Computed values

GeSi5N8 [Pm], C substituting for N (site 8 of 8), 1 in 16 | DFT (PBE) | lattice constant a 7.750 Å | lattice constant b 2.976 Å | lattice constant c 7.744 Å | mean distance from the doped site to its 3 nearest neighbours 1.831 Å | change in volume per atom 1.268 %
monoclinic Mg3AlScO6 [Cm] | DFT (PBEsol) | lattice constant a 5.658 Å | lattice constant b 3.267 Å | lattice constant c 13.85 Å | density 3.154 g/cm³ | mean distance to the nearest neighbour 1.967 Å | mean distance from Sc to its 5 nearest neighbours 1.977 Å
tetragonal PbTiO3 [P4mm] | DFT (PBEsol) | lattice constant a 3.860 Å | lattice constant c 4.263 Å | density 7.924 g/cm³ | mean distance to the nearest neighbour 1.990 Å | mean distance from Pb to its 12 nearest neighbours 2.860 Å; vs measured: a = 3.902, c = 4.156 Å (tetragonal perovskite, single crystal, 298 K, neutron diffraction), density = 7.82 g/cm³ (macedonite, tetragonal, natural mineral)
rhombohedral Al7P2As5 [R3m] | DFT (PBE) | lattice constant a 4.007 Å | lattice constant c 68.71 Å
ScPb2NbO6 [Amm2] | DFT (PBE) | lattice constant a 8.107 Å | lattice constant b 5.888 Å | lattice constant c 6.024 Å
monoclinic ZrTi4N5 [C2/m], Mo substitutional on Ti (site 2 of 2), 1 out of 12 | DFT (r2SCAN) | lattice constant a 10.12 Å | lattice constant b 3.056 Å | lattice constant c 7.483 Å | mean distance from the doped site to its 6 nearest neighbours 2.209 Å | change in volume per atom 0.298 %
tetragonal CePd2Ga2 [P4/nmm] | DFT (PBEsol) | lattice constant a 4.202 Å | lattice constant c 10.44 Å | density 8.872 g/cm³ | mean distance to the nearest neighbour 2.626 Å | shortest distance between two atoms 2.456 Å; vs measured: a = 4.425, c = 9.845 Å (polycrystal, 295 K, powder XRD)
orthorhombic Nb2WMo3 [Cmm2] | DFT (PBEsol) | lattice constant a 3.166 Å | lattice constant b 4.501 Å | lattice constant c 13.49 Å | density 11.36 g/cm³ | mean distance to the nearest neighbour 2.710 Å | shortest distance between two atoms 2.683 Å